DFT results

[GGA-PBE] cubic mercury fluoride (HgF3) in #221: heat of formation = -1.11 eV atom⁻¹
[HSE] monoclinic potassium copper sulfide (KCu3S2) in #12: computed min. direct gap = 1.64 eV; vs experimental value: band gap = 1.46 eV (powder, UV-vis absorption)
[r²SCAN] MnO(OH) in P21: net spin moment = 0.00 μB/atom
[GGA-PBE] orthorhombic cesium copper iodide (CsCu2I3) in #63: cell volume per atom = 38.7 Å³/atom; vs experimental value: volume = 34.94 Å³/atom (diffraction)